{"compound": "Ti2Te3", "space_group": "R-3", "system": "(10-10) biaxial strain, ε = -1.5%", "method": "HSE", "volume [Å3/atom]": 24.1}
{"compound": "Ba3Sr3SnPb2Ge3", "space_group": "C2", "method": "GAM", "volume [Å3/atom]": 38.2}
{"compound": "TbMnSb2", "space_group": "P4/nmm", "method": "r²SCAN", "remark": "doubtful: the cell isn't fully relaxed", "volume [Å3/atom]": 24.7}
{"compound": "Ru3Si", "space_group": "Fm-3m", "method": "r²SCAN", "volume [Å3/atom]": 13.6}
{"compound": "Ba2TiSnO6", "space_group": "P4/mmm", "system": "ordered, space group P4/mmm, 67% unlike pairs", "method": "SCAN+rVV10", "volume [Å3/atom]": 13.3}
{"compound": "WMo2S2Se2Te2", "space_group": "P3m1", "system": "(0001) biaxial strain, ε = -2%", "method": "PET-OMat-S+D3(BJ) (machine-learned potential)", "volume [Å3/atom]": 20.2}
{"compound": "ordered Ba0.25Sr0.75PtTe", "space_group": "C2/m", "system": "[010] axis strained uniaxially by +0.5%", "method": "HISS", "volume [Å3/atom]": 26.9}
{"compound": "Zr5Al4", "space_group": "P63/mcm", "method": "EAM (force field)", "volume [Å3/atom]": 21.6}
{"compound": "C2H6N4Se2", "space_group": "P2_1/c", "system": "(001) biaxial strain, ε = +0.5%", "method": "r²SCAN+D3(BJ)", "volume [Å3/atom]": 11.3}
{"compound": "TaV2MoO6", "space_group": "R3", "method": "PET-OMat-S (machine-learned potential)", "remark": "doubtful: it relaxed to a cell whose proportions differ from the given one's by over 8%", "volume [Å3/atom]": 12.0}
{"compound": "Al6BAs7", "space_group": "R3m", "method": "GFN1-xTB (tight binding)", "volume [Å3/atom]": 20.5}
{"compound": "Ru2Al3", "space_group": "I4/mmm", "method": "PET-OMat-S (machine-learned potential)", "volume [Å3/atom]": 13.8}
{"compound": "AgZnNbO4", "space_group": "C2", "system": "C2 ordering", "method": "r²SCAN", "volume [Å3/atom]": 12.5}
{"compound": "Ba4Zr3TiO12", "space_group": "P4/mmm", "system": "at 4 GPa", "method": "rigid-ion Morse (force field)", "volume [Å3/atom]": 14.0}
{"compound": "Ca2ZnAsSb", "space_group": "Cmc21", "method": "GGA-PBEsol", "volume [Å3/atom]": 24.8}
{"compound": "ordered LiTa0.5Nb0.5O3", "space_group": "Imm2", "method": "GGA-PBEsol", "volume [Å3/atom]": 12.3}
{"compound": "In8Al2P8BiSb", "space_group": "Pm", "method": "r²SCAN", "volume [Å3/atom]": 26.6}
{"compound": "ordered W0.5Mo0.5Se0.75Te1.25", "space_group": "P3m1", "system": "(0001) biaxial strain, ε = -4.5%", "method": "r²SCAN+rVV10", "volume [Å3/atom]": 22.2}
{"compound": "TiPt3", "space_group": "Pmmn", "method": "PET-OMat-S (machine-learned potential)", "volume [Å3/atom]": 15.4, "expt.": "TiPt3 (P-3m1): volume 14.61 Å³/atom (diffraction)"}
{"compound": "MgLu2SiO6", "space_group": "R-3", "method": "GGA-PBEsol", "volume [Å3/atom]": 10.1}
{"compound": "CTe2", "space_group": "Cmce", "system": "P = 0.5 GPa", "method": "r²SCAN+D4", "volume [Å3/atom]": 32.5}
{"compound": "Li3SbS3", "space_group": "R-3", "system": "(0001) biaxial strain, ε = +2%", "method": "MACE-MPA-0 (machine-learned potential)", "volume [Å3/atom]": 21.4}
{"compound": "Zr2TiCo2Si3", "space_group": "Cmc2_1", "system": "(001) biaxial strain, ε = +2%", "method": "PET-MAD-S 1.6 (machine-learned potential)", "volume [Å3/atom]": 15.3}
{"compound": "Hf2Ni2AlAs", "space_group": "I-42d", "system": "-1% uniaxial strain along [001]", "method": "r²SCAN+rVV10", "volume [Å3/atom]": 16.5}
{"compound": "orthorhombic La2CuO4", "system": "(001) biaxial strain, ε = -3%", "method": "SevenNet-l3i5 (machine-learned potential)", "volume [Å3/atom]": 13.6, "expt.": "unstrained La2CuO4 (Cmce): volume 13.63 Å³/atom (diffraction)"}
{"compound": "CrPt6Ga", "space_group": "P4/mmm", "method": "GGA-PBEsol", "volume [Å3/atom]": 14.6}
{"compound": "PbZnTe2", "space_group": "C2/m", "method": "SevenNet-0 (machine-learned potential)", "volume [Å3/atom]": 32.7}
{"compound": "Hf4Pd2AgAu5", "space_group": "I4mm", "system": "ordered, space group I4mm, 50% unlike pairs", "method": "MACE-MPA-0 (machine-learned potential)", "volume [Å3/atom]": 18.2}
{"compound": "kesterite Cu2ZnGeTe4", "system": "P = 4.5 GPa", "method": "GGA-PBEsol", "volume [Å3/atom]": 24.8}
{"compound": "AlCuS2", "space_group": "R-3m", "method": "r²SCAN", "volume [Å3/atom]": 18.4, "expt.": "AlCuS2 (I-42d): volume 18.38 Å³/atom (diffraction)"}
{"compound": "MnPtCo3Ni3", "space_group": "Amm2", "system": "(010) biaxial strain, ε = +1.5%", "method": "GGA-PBEsol", "volume [Å3/atom]": 11.5}
{"compound": "Os4Au5", "space_group": "I4/mmm", "method": "GGA-PBEsol", "volume [Å3/atom]": 15.7}